Comparing methods with experiment: volume

LiBr·H2O (Cmcm): measured: 12.80 Å³/atom (diffraction) | calculated: SevenNet-0 (machine-learned potential) 13.14 Å³/atom; r²SCAN+rVV10 12.37 Å³/atom; PBEsol 12.23 Å³/atom; r²SCAN 12.68 Å³/atom; PBE+D3 12.42 Å³/atom
C12H10CuN12 (P-1): measured: 10.92 Å³/atom (293 K, diffraction) | calculated: r²SCAN+D3(BJ) 10.35 Å³/atom; rVV10 10.51 Å³/atom; r²SCAN+rVV10 10.28 Å³/atom; PET-OMat-S+D3(BJ) (machine-learned potential) 10.87 Å³/atom
PbHfO3 (Pbam): measured: 13.97 Å³/atom (diffraction); 14.12 Å³/atom (diffraction); 14.10 Å³/atom (100 K, diffraction) | calculated: HSE06 14.15 Å³/atom; MS2 13.92 Å³/atom; PBEsol 13.92 Å³/atom; PBE0 14.14 Å³/atom; PBE 14.31 Å³/atom
beta-BeI2: measured: 33.01 Å³/atom (diffraction) | calculated: PET-OMat (a learned potential that was trained on PBE), at its own relaxed structure and not DFT's 38.37 Å³/atom; LDA 30.62 Å³/atom; PBEsol 33.75 Å³/atom; PBE+D3 32.18 Å³/atom; r²SCAN 35.68 Å³/atom
LiZn (Fd-3m): measured: 15.14 Å³/atom (diffraction) | calculated: r²SCAN 14.2 Å³/atom; LDA 13.14 Å³/atom; PBE 14.65 Å³/atom; PET-OMat-S (machine-learned potential) 14.58 Å³/atom; PET-OMAD-S (machine-learned potential) 13.87 Å³/atom
quadruple perovskite DyCu3Fe4O12 (Im-3): measured: 9.78 Å³/atom (300 K, diffraction) | calculated: r²SCAN+U 9.97 Å³/atom
rutile FeF2: measured: 12.17 Å³/atom (diffraction); 12.16 Å³/atom (diffraction) | calculated: PBE0 12.29 Å³/atom; PBEsol 11.95 Å³/atom; HSE06 12.31 Å³/atom; r²SCAN 12.01 Å³/atom; PBE 12.49 Å³/atom
C5H4ClN2O2Rh (P21/c): measured: 13.30 Å³/atom (180 K, diffraction) | calculated: r²SCAN+rVV10 12.71 Å³/atom
C6H8BaO10S2 (P-1): measured: 10.71 Å³/atom (193 K, diffraction) | calculated: r²SCAN+rVV10 10.55 Å³/atom
LuZn (Pm-3m): measured: 21.27 Å³/atom (diffraction) | calculated: LDA 19.3 Å³/atom
SrC2O2N2 (R3c): measured: 12.28 Å³/atom (diffraction) | calculated: HSE06 12.47 Å³/atom; r²SCANh 12.2 Å³/atom; r²SCAN 12.25 Å³/atom
Sm3AuO6 (P-1): measured: 14.46 Å³/atom (diffraction) | calculated: r²SCANh 14.37 Å³/atom; PBE 14.81 Å³/atom; r²SCAN 14.45 Å³/atom; HSE06 14.42 Å³/atom